Crystal; Space group; System; Method; Remark; Calculated Eg,opt [eV]; measured
hexagonal lead hexaferrite; P6₃/mmc; r2SCAN+U relaxed structure; r2SCAN+U with independent particles and HSE06's gap, where absorption reaches 1 per μm; by direct transitions alone, 0.32 eV above the indirect gap; 3.10; band gap = 2.3 eV (n-type electrode)
orthorhombic CuGeO3; Pmma; on the r2SCAN+U+rVV10 structure; r2SCAN+U+rVV10 with independent particles and G0W0's gap, where absorption reaches 1 per μm; by direct transitions alone, 0.40 eV above the indirect gap; 3.91; band gap = 3.5 eV (orthorhombic chain germanate, optical absorption)
bromellite (beryllia); -; structure relaxed at the r²SCAN level; r2SCAN with independent particles and G0W0's gap, where absorption reaches 1 per μm; -; 11.20; band gap = 10.6 eV
B1 barium sulphide; -; r2SCAN+rVV10 optimized structure; r2SCAN+rVV10 with independent particles and HSE06's gap, where absorption reaches 1 per μm; by direct transitions alone, 0.13 eV above the indirect gap; 3.25; band gap = 3.88 eV
cotunnite-type PbBr2; Pnma; on the r2SCAN+rVV10 structure; r2SCAN+rVV10 with independent particles and HSE06's gap, where absorption reaches 1 per μm; by direct transitions alone, 0.12 eV above the indirect gap; 4.18; band gap = 4.1 eV (8 K, two-photon excitation spectroscopy)
monoclinic Ga₄SnS₇; Pc; structure relaxed at the r²SCAN level; G0W0 and the Wannier-Mott model, for the lowest exciton, which may be dark or indirect; estimated for the indirect exciton, with the direct one at 3.80 eV, and with the binding by the Wannier–Mott model; 3.60; band gap = 3.1 eV
orthorhombic zinc silicon nitride; Pna2₁; structure relaxed at the r²SCAN level; G0W0 and the Wannier-Mott model, for the lowest exciton, which may be dark or indirect; estimated for the indirect exciton, with the direct one at 5.40 eV, and with the binding by the Wannier–Mott model; 5.08; -
monoclinic K₂AgIn₃Se₆; C2/c; r2SCAN+rVV10 optimized structure; G0W0 and the Wannier-Mott model, for the lowest exciton, which may be dark or indirect; with the binding by the Wannier–Mott model; 2.44; -
orthorhombic CsDyCdSe₃; Cmcm; r2SCAN+rVV10 optimized structure; G0W0 and the Wannier-Mott model, for the lowest exciton, which may be dark or indirect; "with the binding by the Wannier–Mott model; 4f levels left out"; 3.61; band gap = 2.57 eV (single crystal, (010) face)
tetragonal potassium azide; -; structure relaxed at the r²SCAN level; r2SCAN with independent particles and r2SCAN's gap, where absorption reaches 1 per μm; -; 5.03; -
monoclinic Na₂ZnGe₂S₆; Cc; structure relaxed at the r²SCAN level; G0W0 and the Bethe-Salpeter equation, for the lowest exciton, which may be dark or indirect; -; 3.78; band gap = 3.25 eV
CsCdAuS2; Cmme; on the r2SCAN+rVV10 structure; r2SCAN+rVV10 with independent particles and HSE06's gap, where absorption reaches 1 per μm; by direct transitions alone, 0.28 eV above the indirect gap; 3.36; CsCdAuS2 (phase not stated): band gap = 3.0 eV
monoclinic antimony telluroiodide; C2/m; r2SCAN+rVV10 optimized structure; r2SCAN+rVV10 with independent particles and HSE06's gap, where absorption reaches 1 per μm; by direct transitions alone, 0.47 eV above the indirect gap; 1.67; SbTeI (phase not stated): optical gap = 1.28 eV (in the basal plane, light polarised E perpendicular to c)
orthorhombic strontium hafnate; Pnma; structure relaxed at the r²SCAN level; r2SCAN with independent particles and HSE06's gap, where absorption reaches 1 per μm; -; 5.95; SrHfO3 (Pnma): band gap = 6.1 eV (film, spectroscopic ellipsometry)
cubic ruthenium diselenide; -; structure relaxed at the r²SCAN level; r2SCAN with independent particles and HSE06's gap, where absorption reaches 1 per μm; by direct transitions alone, 0.58 eV above the indirect gap; 1.84; band gap = 0.9 eV
orthorhombic lead(II) chloride; -; r2SCAN+rVV10 optimized structure; G0W0 and the Bethe-Salpeter equation, for the lowest exciton, which may be dark or indirect; estimated for the indirect exciton, with the direct one at 5.35 eV; 5.23; band gap = 4.86 eV (probably a direct gap, at an unstated temperature, from optical spectra, on microcrystals embedded in NaCl)
orthorhombic Ba₃ThSe₇; Imm2; r2SCAN+rVV10 optimized structure; r2SCAN+rVV10 with independent particles and HSE06's gap, where absorption reaches 1 per μm; -; 2.15; -
rutile titania; P4₂/mnm; structure relaxed at the r²SCAN level; r2SCAN with independent particles and HSE06's gap, where absorption reaches 1 per μm; -; 3.89; band gap = 3.05 eV (rutile)
chalcopyrite cadmium germanium arsenide; -; r2SCAN+rVV10 optimized structure; r2SCAN+rVV10 with independent particles and HSE06's gap, where absorption reaches 1 per μm; -; 0.76; band gap = 0.53 eV (0 K)
β-gallium(III) oxide; -; structure relaxed at the r²SCAN level; r2SCAN with independent particles and HSE06's gap, where absorption reaches 1 per μm; -; 4.28; band gap = 4.85 eV (β, approximate)
triclinic strontium lithium nitridoaluminate; P-1; structure relaxed at the r²SCAN level; r2SCAN with independent particles and HSE06's gap, where absorption reaches 1 per μm; by direct transitions alone, 0.63 eV above the indirect gap; 4.72; band gap = 4.7 eV
vacancy-ordered double perovskite cesium hexabromotellurate; -; r2SCAN+rVV10 optimized structure; r2SCAN+rVV10 with independent particles and HSE06's gap, where absorption reaches 1 per μm; by direct transitions alone, 0.30 eV above the indirect gap; 2.81; optical gap = 2.68 eV (powder, UV-visible absorption)
monoclinic Rb₄Ge(P₂S₆)₂; C2/c; r2SCAN+rVV10 optimized structure; G0W0 and the Bethe-Salpeter equation, for the lowest exciton, which may be dark or indirect; -; 3.14; Rb4Ge(P2S6)2 (monoclinic): band gap = 3.0 eV
orthorhombic iridium(IV) sulfide; Pnma; structure relaxed at the r²SCAN level; G0W0 and the Wannier-Mott model, for the lowest exciton, which may be dark or indirect; estimated for the indirect exciton, with the direct one at 1.06 eV, and with the binding by the Wannier–Mott model; 0.96; optical gap = 0.9 eV (298 K)